Simulation summary

* PbYCa2H4 (space group P4/mmm): DFT (r2SCAN) volume per atom 16.4 Å3/atom
* SrTeO3 (space group Ama2): BEEF-vdW volume per atom 17.6 Å3/atom; vs expt.: SrTeO3 (C2): volume = 17.89 Å³/atom (295 K, diffraction)
* In4Pd4Ca3 (space group I-43m): DFT (r2SCAN) volume per atom 24.2 Å3/atom
* ScGeS3 (space group R-3): rev-vdW-DF2 volume per atom 21.7 Å3/atom
* Tl3ScCl6 (space group P21/c): DFT (r2SCAN) volume per atom 30.3 Å3/atom
* Sn4RbCs (space group F-43m): DFT (r2SCAN) volume per atom 33.8 Å3/atom
* BaGe7P12 (space group R-3): DFT (r2SCAN) volume per atom 21.9 Å3/atom
* V2CePbO8 (space group I-4m2): DFT (r2SCAN) volume per atom 14.6 Å3/atom